Q: What does HSE06 hybrid DFT give for a vanadium-on-tellurium substitution in Li₂MnTeO₆ (R3, #146) (1 in 4) (remark: doubtful: the run may have ended in a false, metastable or unconverged electronic or spin state)?
A: The computed maximum bandgap in the neighbourhood of the Fermi energy is 2.077 eV and the computed gap between the highest occupied and lowest unoccupied levels is 0.000 eV.

Task: estimate the HSE03 result for V₂NiSi₂ (001) (C2/m, #12) (7.6 Å film) (remark: doubtful: it includes the strain energy of another functional's geometry).
Answer: surface energy γ 2.6 J m-2

Q: What does HSE06 hybrid DFT give for Zr_Ti in Rb₂Cu₂TiS₄ (P4₂/mcm, #132) (1 in 4)?
A: The computed maximum bandgap in the neighbourhood of the Fermi energy is 2.763 eV and the computed gap between the highest occupied and lowest unoccupied levels is 2.763 eV.
In the lab, undoped Rb2Cu2TiS4 (P42/mcm) shows a band gap of 2.19 eV (optical absorption).

Task: estimate the SCAN+rVV10 result for CaBi₂O₆ (11-20) (P-31m, #162) (11.1 Å film) (remark: doubtful: it includes the strain energy of another functional's geometry).
Answer: surface energy γ 1.2 J m-2

Task: estimate the DFT (PBEsol) result for Rh₄InSn₆ (001) (I-42m, #121) (9.7 Å film).
Answer: surface energy γ 1.0 J m-2

Task: estimate the HSE06 hybrid DFT result for Ni₂AuSn₄ (11-20) (R-3m, #166) (4.2 Å film).
Answer: computed electronic band gap 0.0 eV

Task: estimate the MS-B86bl result for ScRhCoSi2 (I-4m2).
Answer: electronic DOS in a window of about ±0.4 eV centered on the Fermi energy 0.415 states/eV per atom

Task: estimate the r2SCAN meta-GGA result for MgLaRhSi₂ (F222, #22).
Answer: electronic DOS in a window of about ±0.4 eV centered on the Fermi energy 0.461 states/eV per atom, Hill shear modulus 62.98 GPa, Hill-averaged Young's modulus 158.3 GPa, VRH Poisson's ratio 0.257, isotropic aggregate VP 5.824 km/s and isotropic aggregate VS 3.331 km/s

Task: estimate the DFT (PBEsol) result for a neutral Mn vacancy in YMnPt6 (P4/mmm) (32-atom cell).
Answer: electronic DOS in a window of about ±0.4 eV centered on the Fermi energy 0.795 states/eV per atom, spin polarisation of the electronic states near the Fermi level 12.54 %, total spin moment ms of the cell 12.16 μ_B and maximum atom-resolved spin moment 3.841 μ_B

Task: estimate the HSE06 hybrid DFT result for Cr_Nb⁰ in Nb₂Cr₃Si (P6₃/mmc, #194) (36-atom cell, from the pure elements) (remark: doubtful: it includes the strain energy of another functional's geometry).
Answer: formation energy 2.8 eV

Task: estimate the r²SCAN+D3(BJ) result for ordered In₀.₇₅Ga₀.₂₅Se₀.₅S₀.₅ (P3m1, #156).
Answer: a-axis lattice constant 3.872 Å and c 32.92 Å

Task: estimate the vdW-DF-cx result for Se substituting for Te (site 7 of 7) in MgHg6Te7 (Cm) (1 in 21) (remark: doubtful: it includes the strain energy of another functional's geometry).
Answer: energy of substitution -0.1 eV